Formula; Space group; System; Method; Remark; Result; measured
CsZnSb2; No. 14; -; Boltzmann equation in r2SCAN; -; "mean lattice thermal conductivity at 300 K by the Boltzmann equation in r2SCAN 0.39 W/(m K); ratio of the best direction's lattice thermal conductivity to the worst's at 300 K by the Boltzmann equation in r2SCAN 2.18; lattice thermal conductivity in its worst direction at 300 K by the Boltzmann equation in r2SCAN 0.22 W/(m K)"; -
Zn2Mo3O8; P63mc; -; r2SCAN with independent particles and HSE06's gap, where absorption reaches 1 per μm; -; photon energy at which absorption reaches 1 per μm 2.93 eV; -
orthorhombic BaI2; Pnma; -; r2SCAN+rVV10; -; volume 42 Å³ per atom; volume = 42.18 Å³/atom (diffraction)
Bi2O2S; Cmce; -; HSE06; -; calculated band gap 1.6 eV; -
BaS3; No. 113; -; r2SCAN+rVV10; -; "lowest optical vibration at Γ 76 cm⁻¹; highest vibration at Γ, with the longitudinal shift 473 cm⁻¹"; -
K2MgZnP2; No. 72; -; r2SCAN+rVV10 with independent particles and r2SCAN+rVV10's gap, where absorption reaches 1 per μm; by direct transitions alone, 0.47 eV above the indirect gap; photon energy at which absorption reaches 1 per μm 2.08 eV; -
NaMgSbO4; No. 74; temperature: 300; Boltzmann equation in PET-MAD, on a structure that the potential relaxed and DFT didn't; -; "share of the lattice thermal conductivity that is tunnelling between modes at 300 K by the Boltzmann equation in a learned potential 3 %; share of the heat-carrying phonons' scattering that is by four-phonon collisions at 300 K by the Boltzmann equation in a learned potential 4 %; free path beyond which half of the heat is carried at 300 K by the Boltzmann equation in a learned potential 38.2 nm"; -
TaOBr3; Immm; -; HSE06+D3; -; calculated band gap 3.2 eV; -
LuMoN3; Pna21; -; r2SCAN; -; electronic permittivity 12.18; -
Si5H4; Imma; -; r2SCAN+rVV10; -; net moment 0.0 μB per atom; -
Mg2ZnTeO6; No. 2; -; PBE0; -; volume 11 Å³ per atom; -
KZnHF2; No. 123; -; HSE06; -; calculated band gap 3.5 eV; -
YbAl3; No. 221; -; r2SCAN; -; "phonon-limited resistivity at 300 K along the best direction in r2SCAN 9.78 μΩ cm; ratio of the highest to the lowest resistivity by direction in r2SCAN 1; phonon-limited resistivity at 77 K by Ziman's formula 1.26 μΩ cm; rise of the phonon-limited resistivity with temperature at 300 K in r2SCAN 0.38 % per K; Drude lifetime of the electrons at 300 K in r2SCAN 29.0 fs; plasma energy in r2SCAN 4.15 eV"; -
Li5Mg2N3; R-3m; -; r2SCAN; -; net moment 0.0 μB per atom; -
CsKAu; Pnma; -; LDA; -; "density 5.48 g/cm³; states at Fermi level 0.65 per eV per atom"; -
La3O4Br; No. 123; -; r2SCAN; without LO-TO splitting; top optical phonon 521 cm⁻¹; -
ScZn9Sb2; No. 150; -; r2SCAN+rVV10; -; net moment 0.0 μB per atom; -
YTiNbO6; No. 8; -; HSE06; -; calculated band gap 5.1 eV; -
NiB; Cmcm; -; r2SCAN; -; resistivity at 300 K 10 μΩ cm; resistivity = 50 μΩ cm (295 K)
DyBiThO2; No. 129; -; r2SCAN; 4f moments left out; net moment 0.0 μB per atom; -
SrIBrF; No. 139; -; r2SCAN; -; calculated band gap 1.0 eV; -
tetragonal PbTiO3; -; temperature: 300, bands: hse06, carriers: holes, doping: 19; strained cells' levels (r2SCAN, without spin-orbit coupling); -; holes' deformation potential 2.6 eV; -
TlBC4N4; I41/a; -; r2SCAN; -; "electronic permittivity 2.67; lowest optical vibration at Γ 39 cm⁻¹; highest vibration at Γ, with the longitudinal shift 2289 cm⁻¹"; -
Ag6ClF2; No. 164; -; r2SCAN+rVV10; -; "width of the clear window above the lowest plasmon 0.25 eV; width of the hyperbolic range of photon energy 0.74 eV; chroma C* 33; lightness L* 50; redness a* 33; yellowness b* -3"; -